{"formula": "hexagonal Cu₃Pt₂Sm", "sg": "P6/mmm", "xc": "r²SCAN", "shear modulus [GPa]": 60, "Young's modulus [GPa]": 160}
{"formula": "hexagonal GaTi₂O(101̄2) surface", "sg": "P6₃/mmc", "xc": "r²SCAN", "work function [eV]": 3.5}
{"formula": "HoBiSe3", "sg": "Pnma", "xc": "r2SCAN+rVV10", "formation energy [eV/atom]": -1.3}
{"formula": "orthorhombic SrLiSb", "sg": "Pnma", "xc": "r²SCAN", "remark": "another defect is cheaper", "energy of the cheapest swap of two unlike atoms [eV]": 1.56}
{"formula": "BaSrCaIn6O12", "sg": "P-6", "case": "(11-20) surface", "xc": "r²SCAN", "surface energy [J/m2]": 1.1}
{"formula": "cubic Ni₁₂Co₁₇", "sg": "I4̄3m", "xc": "r²SCAN", "energy of the cheapest swap of two unlike atoms [eV]": -0.20}
{"formula": "Sc2Se3", "sg": "Fddd", "xc": "HSE", "theoretical least direct gap [eV]": 1.48, "theoretical band gap with spin-orbit coupling [eV]": 1.30, "density [g/cm³]": 4.48, "energy above competing phases [meV/atom]": -120, "measured": "band gap 2.13 eV, density 4.55 g/cm³ (Sc2S3 type, orthorhombic, 298 K)"}
{"formula": "hexagonal SnCuGd", "sg": "P6₃mc", "xc": "r²SCAN", "net magnetic moment [μB/atom]": 0.0}
{"formula": "monoclinic In₃₁NiS₃₂", "sg": "Cm", "xc": "r²SCAN", "remark": "the magnetic order is undecided", "largest atomic moment [μB]": 1.21, "magnetisation [T]": 0.01, "lead of parallel spins over the best other order [meV per magnetic atom]": 0.0}
{"formula": "rhombohedral GaIn₇Zn₈P₈S₈", "sg": "R3m", "xc": "B3LYP", "theoretical band gap [eV]": 1.9}
{"formula": "monoclinic Cu₂PbO₂", "sg": "C2/c", "xc": "HSE", "theoretical band gap [eV]": 1.5, "measured": "band gap 1.7 eV (powder, optical measurement)"}
{"formula": "monoclinic CrBaTeO₆", "sg": "C2", "xc": "HSE", "theoretical least direct gap [eV]": 2.89}
{"formula": "Ti3Ni2", "sg": "Pmmm", "case": "(012) surface, no spin", "xc": "r²SCAN", "surface energy [J/m2]": 2.0}
{"formula": "AlCr₂C MAX phase", "xc": "LDA", "density [g/cm³]": 5.65, "energy above competing phases [meV/atom]": -46, "states at Fermi level [per eV per atom]": 0.70, "measured": "density 5.24 g/cm³ (211 MAX phase)"}
{"formula": "orthorhombic Fe₃Mn₅", "sg": "Cmmm", "xc": "r²SCAN", "net magnetic moment [μB/atom]": 1.1}
{"formula": "tetragonal Sn₃Pd₁₂Ta(001) surface", "sg": "P4/mmm", "xc": "RPBE", "adsorption energy of H by RPBE [eV]": -0.10}